Nb2O5 (P2/m, No. 10); r²SCAN; density ρ: 4.567 g/cm^3; ⟨dNN⟩: 1.923 Å; a-axis length: 3.833 Å; length of lattice vector b: 3.853 Å; cell parameter along the c axis: 6.783 Å; ∠(a, c) of the conventional cell: 105.2 ° [experimental value: density = 4.55 g/cm³ (H-Nb2O5), a = 21.08, b = 3.83, c = 19.33 Å (298 K, powder X-ray diffraction, on the paper's own axes)]
cubic PbTiO3, relaxed from Pmmm; PBE; density ρ: 8.050 g/cm^3; ⟨dNN⟩: 2.149 Å; a-axis length: 3.969 Å; shortest distance between lead and a neighbouring atom: 2.806 Å [experimental value: a = 3.97 Å (cubic); PbTiO3 (tetragonal, P4mm): density = 7.94 g/cm³ (calculated from crystal structure)]
W2TiRuO8 (P2/m); PBE; density ρ: 8.017 g/cm^3; ⟨dNN⟩: 1.959 Å; a-axis length: 4.826 Å; length of lattice vector b: 2.871 Å; cell parameter along the c axis: 9.638 Å; ∠(a, c) of the conventional cell: 91.35 °
K2S3 (Pnma); PBEsol; density ρ: 2.197 g/cm^3; ⟨dNN⟩: 2.503 Å; a-axis length: 13.48 Å; length of lattice vector b: 9.088 Å; cell parameter along the c axis: 4.304 Å; average first-shell bond length around the S site: 2.104 Å [experimental value: K2S3 (Cmc21): density = 2.146 g/cm³ (X-ray density)]
ordered Cd0.5Zn0.5S0.5Se0.5 (P-6m2, No. 187); rev-vdW-DF2; density ρ: 4.576 g/cm^3; ⟨dNN⟩: 2.470 Å; a-axis length: 4.133 Å; cell parameter along the c axis: 14.17 Å; average Cd-site bond length (3 nearest neighbors): 2.462 Å
spinel CdCr2S4 (Fd-3m), -0.5% biaxial strain in the (001) plane; PBE; density ρ: 4.193 g/cm^3; ⟨dNN⟩: 2.432 Å; shortest Cr–neighbor distance in the first coordination shell: 2.419 Å; longest Cr bond length in the first coordination shell: 2.425 Å; strain perpendicular to the (001) plane: 0.605 % [experimental value: unstrained CdCr2S4 (spinel, Fd-3m): density = 4.23 g/cm³]
Ta3Hf2ZrSb2 (Pm, No. 6); PBE; density ρ: 12.74 g/cm^3; ⟨dNN⟩: 2.782 Å; a-axis length: 5.427 Å; length of lattice vector b: 5.431 Å; cell parameter along the c axis: 5.461 Å; ∠(a, c) of the conventional cell: 91.73 °
RuPb2TaO6 (Fm-3m, No. 225); PBE; density ρ: 10.05 g/cm^3; ⟨dNN⟩: 2.174 Å; a-axis length: 8.061 Å; average Ru-site bond length (6 nearest neighbors): 2.029 Å
Li2NbSe2 (Fmm2, No. 42); r²SCAN; density ρ: 4.255 g/cm^3; ⟨dNN⟩: 2.547 Å; a-axis length: 8.266 Å; length of lattice vector b: 8.543 Å; cell parameter along the c axis: 11.70 Å
LaIn2N3 (P-3m1), P3m1 order with 17% unlike pairs; PBEsol; density ρ: 7.948 g/cm^3; ⟨dNN⟩: 2.413 Å; a-axis length: 3.453 Å; cell parameter along the c axis: 16.62 Å
TaNb2C3 (C2/m, No. 12); r²SCAN; density ρ: 9.965 g/cm^3; ⟨dNN⟩: 2.233 Å; a-axis length: 11.98 Å; length of lattice vector b: 3.107 Å; cell parameter along the c axis: 7.590 Å; ∠(a, c) of the conventional cell: 108.1 °
NiAsS (Immm, No. 71); PBEsol; density ρ: 5.550 g/cm^3; ⟨dNN⟩: 2.258 Å; a-axis length: 3.297 Å; length of lattice vector b: 7.055 Å; cell parameter along the c axis: 8.525 Å; average S-site bond length (2 nearest neighbors): 2.158 Å [experimental value: NiAsS (gersdorffite, P213): density = 5.964 g/cm³ (299 K, X-ray diffraction)]